Computed values

Formula  Space group  System  expt.  Method  Remark  ω_max(Γ) [cm^-1]
SrNbO3  Pm-3m  at 20 GPa  -  PET-MAD-S 1.6 (machine-learned potential)  without LO-TO splitting  799
SiGe  R-3m  -  Si0.5Ge0.5 (diamond-type random alloy, Fd-3m): highest zone-centre phonon = 490 cm⁻¹ (film, 300 K, Raman scattering)  GGA-PBE  without LO-TO splitting  457
Pd3Pt3Si2  Pmmm  -  -  SevenNet-l3i5 (machine-learned potential)  without LO-TO splitting  235
In2AsSb  Pmn2_1, No. 31  -  -  r²SCAN  without LO-TO splitting  212
titanium aluminide  P-6m2, No. 187  -  -  MEAM (force field)  without LO-TO splitting  434
strontium titanate  P4mm, No. 99  -  SrTiO3 (cubic perovskite, Pm-3m): highest zone-centre phonon = 546 cm⁻¹ (earlier experimental reports)  GGA-PBEsol  without LO-TO splitting  544
BeZnO2  P3m1, No. 156  -1.5% axial strain along [1-100] at fixed cross-section  -  GGA-PBE  without LO-TO splitting  831
rock-salt ZrN  Fm-3m  -  -  vdW-DF2  without LO-TO splitting  427